Q: What does rVV10 give for a Sb-for-Pt substitution (Sb_Pt) in triclinic Pt2SnTiSe8 (P-1, #2) (1 out of 4)?
A: The substitution energy is 0.6 eV.

Task: estimate the PBE0@PBE result for the (11-20) surface of trigonal BeMgSe2 (P3m1, #156) (t_film = 5.8 Å).
Answer: calculated smallest direct gap 4.590 eV

Q: What does BEEF-vdW give for the (010) surface of CuInGa3 (P21/m) (7.8 Å film)?
A: The work function is 4.4 eV.

Q: What does r2SCAN meta-GGA give for NiPtAl (Pnma)?
A: The volume is 13 Å³ per atom.

Task: estimate the r2SCAN meta-GGA result for a Bi-for-Ca substitution (Bi_Ca) in monoclinic Al2CaO4 (P21/m, #11) (1 out of 4).
Answer: net spin moment of the cell 1 μB and largest spin moment on one atom 0.190 μB

Task: estimate the PET-OMat-S (machine-learned potential) result for the (100) surface of orthorhombic BiNi (Cmcm, #63) (t_film = 9.2 Å).
Answer: surface energy 0.7 J/m²

Q: What does Stillinger-Weber (force field) give for monoclinic ordered CdS0.4Se0.4Te0.2 (Cm, #8)?
A: The shear modulus (Hill average) is 31.29 GPa, the Young's modulus (Hill average) is 78.58 GPa, the Poisson's ratio (Hill average) is 0.256, the longitudinal speed of sound in a polycrystal is 4.172 km/s, the transverse speed of sound in a polycrystal is 2.390 km/s and the elastic Debye temperature is 261.4 K.

Task: estimate the mBJ result for a Sr-for-Y substitution (Sr_Y) in hexagonal YH3O3 (P63/m, #176) (1 out of 4).
Answer: net spin moment of the cell 1 μB and largest spin moment on one atom 0.132 μB

Task: estimate the HSE06 hybrid DFT result for orthorhombic ordered PbS0.2Te0.2Se0.6 (Imm2, #44).
Answer: calculated band gap 0.7 eV

Task: estimate the r2SCAN meta-GGA result for the (010) surface of orthorhombic PtTa5 (Cmmm, #65) (t_film = 20.2 Å).
Answer: mean distance to the nearest neighbour 2.777 Å, distance between the film's outermost nuclei 17.95 Å and shortest distance between two atoms 2.741 Å

In the lab, CoPt (P4/mmm) shows a net moment of 1.2 μB/atom.
Q: What does HISS give for CoPt (P-1)?
A: The net moment is 1.3 μB per atom.

Task: estimate the MS-PBEl result for the (001) surface of monoclinic AgCaSr (C2/m, #12) (t_film = 7.2 Å) (remark: doubtful: it includes the strain energy of another functional's geometry).
Answer: surface energy 0.5 J/m²